Calculated properties

HSE06 run on Si2Sn (space group P3m1), neutral Si-site vacancy (V_{Si}) (next to 1 Si and 3 Sn), periodic cell with 24 atoms (remark: doubtful: the step to a band edge, which was taken from another method's bands, may not hold here) finished: theoretical HOMO-LUMO energy gap ΔEHL = 0.000 eV
rev-vdW-DF2 run on ZrSSe (space group P-3m1), sheet, 4 layers finished: cleaving energy = 0.33 J m-2
PET-OMat-S (machine-learned potential) run on AuC2N2Rb (space group R-3) finished: mean atomic volume = 27.6 Å3/atom [measured: AuC2N2Rb (C2/c): volume 22.07 Å³/atom (diffraction)]
PBEsol run on Sn2PtS3Se3 (space group Cm), neutral Se vacancy (site 1 of 3), 36-atom cell (remark: doubtful) finished: theoretical largest eigenvalue gap in the neighborhood of the Fermi level = 0.498 eV
PBE+D3 run on Al5GaN4As2 (space group P31m) finished: mean atomic volume = 14.2 Å3/atom
PBEsol run on Y2ScAlO6, (11-20) film, about 8 Å thick, with Se for the outermost O finished: theoretical electronic band gap = 2.52 eV
PBE+D3 run on AgCuLa2Si2 (space group P-6m2) finished: N(E) within ~0.2 eV of EF = 0.625 states/eV per atom
PBEsol run on Pt2IrNiSi4 (space group Pm) finished: theoretical electronic band gap = 0.00 eV
LDA run on InAl3N4 (space group Cm), (010) surface, 4.8 Å film finished: theoretical Eg^dir = 1.117 eV
PBEsol run on Ni4As3Se5 (space group R3), neutral As-on-Ni antisite (next to 3 As and 3 Se), 24-atom cell finished: N(E) within ~0.4 eV of EF = 0.501 states/eV per atom
LDA run on A15 CoV3 finished: N(E) within ~0.4 eV of EF = 0.990 states/eV per atom
PET-OMat-S (machine-learned potential) run on anti-NiAs-type rhodium monoboride, (10-10)-oriented surface, d_slab = 11.6 Å finished: surface energy per unit area = 2.22 J m-2
optB88-vdW run on CHf2N4Zr3 (space group Cm), neutral Zr-site vacancy (V_{Zr}) (site 1 of 3), 30-atom cell, μi = μi(pure element) (remark: doubtful: it includes the strain energy of another functional's geometry) finished: energy of formation = 5.37 eV
HSE06 run on CdCl2-type cobaltous chloride finished: maximum spin magnetic moment on a single atom = 2.669 μ_B [measured: ordered moment 3.1 μB (rhombohedral, for Co, neutron diffraction)]
PBE run on monoclinic Ba2BiO6Ta, (010)-oriented surface, d_slab = 6.1 Å finished: ionization potential (IP) = 5.20 eV
PET-OMat-S+D3(BJ) (machine-learned potential) run on ordered Zn0.75Cd0.25Cl2 (space group R-3m) finished: lowest Γ-point phonon frequency excluding acoustic modes (imaginary reported as negative) = 49.59 1/cm